DFT results

With DFT (LDA), we obtain for an atomically thin sheet of ordered W0.5Mo0.5O3 (Pm) (2 layers thick) (remark: doubtful) an electron affinity of 8.41 eV.
Calculations on an atomically thin sheet of BiSbSe2Te with DFT-PBE yield an electron affinity of 4.81 eV.
With PBE+D3(BJ), we obtain for a sheet of ZrSnS2Se2 (Pm) (1 layer) a mean distance to the nearest neighbour of 2.595 Å, a height between the outermost atoms of 3.231 Å, a lattice constant a of 3.695 Å and a lattice constant b of 6.544 Å.
Calculations on a neutral V vacancy in CV2 (P-3m1) (27-atom cell) with rev-vdW-DF2 yield a density of states within about 0.4 eV of the Fermi level of 0.683 states/eV per atom.
With DFT-PBEsol, we obtain for the (010) surface of PdCuSn2 (Pnnm) (14.1 Å film) a work function of 4.33 eV.
Calculations on the (001) surface of tetragonal WSi2 (I4/mmm) (7.8 Å film) with rev-vdW-DF2 yield a work function of 4.65 eV. In the lab, WSi2 (I4/mmm) shows a work function of 4.7 eV (300 K).
With DFT-PBE, we obtain for the (110) facet of α-W (t_film = 11.3 Å) a surface energy of 3.31 J/m2. In the lab, W (bcc, Im-3m) shows a mean surface energy of 2.8 J/m².
Calculations on B2 CuZn with RPBE yield a volume of 13.4 Å³/atom. Experimentally, it has a volume of 12.77 Å³/atom (diffraction).
Calculations on a neutral vacancy on the Si sublattice (site 4 of 5) in Ge7Si5 (Cm) (36-atom supercell) with DFT-PBE (remark: doubtful) yield a net spin moment of the cell of 0.254 μB and a largest spin moment on one atom of 0.022 μB.
Calculations on neutral interstitial Cu in OP2Si2 (Cmc21) (30-atom supercell, elemental reference states) with DFT-PBE yield a formation energy of 1.23 eV.
Calculations on a sheet of Sb2S3 (C2/m) (2 layers) with PBE+D3(BJ) yield an electron affinity of 4.81 eV.
Calculations on omega-phase Zr with DFT (r2SCAN) yield a density of states within about 0.4 eV of the Fermi level of 0.923 states/eV per atom.
With DFT-PBEsol, we obtain for a neutral Mg interstitial in MgCdTe2 (P3m1) (36-atom cell) a largest shift of a host atom of 2.861 Å.
Calculations on a sheet of Si5GeP6 with DFT (r2SCAN) yield an energy of mixing from GeP and SiP as such sheets of 4.134 meV/atom.
With DFT-PBEsol, we obtain for wurtzite OZn (P63mc) a theoretical band gap of 0.62 eV. Experiment gives OZn (P63mc) a band gap of 3.37 eV (wurtzite, bulk).
With PBE+D3(BJ), we obtain for CrMoS2Se2 (P3m1) a bulk modulus of 54 GPa.